First-principles data

At the vdW-DF3-opt1 level, Ga4BSb5 (I-4) shows a cell volume per atom of 26.1 A^3/atom.
According to HSE06+D3(BJ), ThSe2Cl2 (C2/m) ((001) in-plane biaxial strain of +3%) has a calculated direct gap E_g,dir of 1.832 eV, a ΔE vs. the undeformed cell of 10.58 meV per atom and a mean in-plane stress σ_∥ (positive = tensile) of 1.948 GPa.
At the TM level, L10 CoPt (P4/mmm) (under uniaxial strain of +2% in the [001] direction, other dimensions fixed) shows a magnetic moment per atom of 1.14 Bohr magnetons per atom. Experimentally, unstrained CoPt (P4/mmm) has a net moment of 1.2 μB/atom.
At the r²SCAN+D3(BJ)-ATM level, Ta2HfW3 (Cmmm) shows a DOS within ~0.2 eV of E_F of 0.919 states/eV per atom.
According to AM05, CuGe2P3 (Cm) has a calculated VBM–CBM gap of 0.00 eV. When CuGe2P3 (phase not stated) is measured, the band gap is 0.9 eV (298 K).
According to optB88-vdW, CaOBr (C2/m) (remark: doubtful) has an average electron effective mass of 1.98 m_0.
According to r²SCAN+rVV10, InAl5P3Sb3 (P3m1) (remark: doubtful: the gap is so narrow that the bands may be crossed or inverted) has a calculated VBM–CBM gap of 0.08 eV.
At the r2SCAN meta-GGA level, Ag4Cu2Ga (I4/mmm) shows a cell volume per atom of 16.5 A^3/atom.